Calculated properties

EAM (force field) predicts that FeCo7 in Cmm2 (-2% uniaxial strain along [010]) has an energy difference ΔE with respect to the unstrained lattice of 4.076 meV per atom and a uniaxial stress σ (positive in tension) of -5.843 GPa. vdW-DF2 predicts that silicon(IV) oxide in #33 (under biaxial strain of -1.5% in the (001) plane) (remark: doubtful) has an orientationally averaged effective hole mass (harmonic average) of 6.293 m0. DFT (LDA) gives Sr2H2ClBr in P4mm (+1.6% uniaxial strain along [100]) a mean atomic volume of 19.2 Å³/atom. PET-OMAD-S (machine-learned potential) predicts that Al4SbP3 in P-43m has a mean atomic volume of 22.4 Å³/atom. DFT-PBEsol predicts that a 2D sheet of WMoS<sub>4</sub> (uniaxial ΔL/L<sub>0</sub> = +6% along the in-plane direction orthogonal to a shortest lattice vector) has a calculated VBM–CBM gap of 1.37 eV. HSE06@PBE predicts that wurtzite aluminium antimonide (under biaxial strain of +1% in the (10-10) plane) has a calculated VBM–CBM gap of 1.47 eV. When unstrained AlSb (sphalerite, F-43m) is measured, the band gap is 1.6 eV (298 K). DFT-PBE predicts that CaSnZr<sub>2</sub>O<sub>6</sub> in #123 has a frequency of the lowest Γ-point optical mode (negative values denote imaginary frequencies) of -169.1 cm⁻¹. DFT-r2SCAN predicts that PtGeSTe in #160 has an electronic DOS in a window of about ±0.2 eV centered on the Fermi energy of 0.497 states/eV per atom and a ⟨v<sub>F</sub>⟩ of 8.514 10⁵ m/s. PET-OMAD-S (machine-learned potential) predicts that InGa<sub>3</sub>AsSb<sub>3</sub> in #160 (remark: without LO-TO splitting) has a top zone-centre optical mode of 218 cm⁻¹. MACE-MPA-0 (machine-learned potential) predicts that cobalt disilicide in #139 has a mean atomic volume of 11.6 Å³/atom. In the lab, CoSi2 (Fm-3m) shows a volume of 12.87 Å³/atom (diffraction). DFT-PBE predicts that BaPbZr<sub>2</sub>O<sub>6</sub> in #123 has a formation energy of -2.89 eV per atom. DFT-PBE gives W<sub>5</sub>GeSi<sub>9</sub> in #42 (under biaxial strain of -2% in the (001) plane) a lattice parameter along the a axis of 4.495 Å, a unit-cell parameter b of 22.47 Å, a lattice constant c of 7.969 Å, a density of 10.27 g/cm³, a mean nearest-neighbour (NN) spacing of 2.591 Å and a minimum first-shell coordination distance d<sub>min</sub> of Si of 2.578 Å. HSE06@PBE gives NaAgPdH<sub>4</sub> in #119 a calculated VBM–CBM gap of 0.95 eV. DFT-PBE gives zinkosite (zinc(II) sulfate) a calculated VBM–CBM gap of 3.81 eV. DFT-PBEsol gives NaZn4As3 in P4/mmm a mean atomic volume of 20.2 Å³/atom. Experimentally, NaZn4As3 (R-3m) has a volume of 20.61 Å³/atom (200 K, diffraction). DFT-PBE gives TaNbAsP in #44 (under biaxial strain of +1.6% in the (001) plane) a mean atomic volume of 17.1 Å³/atom.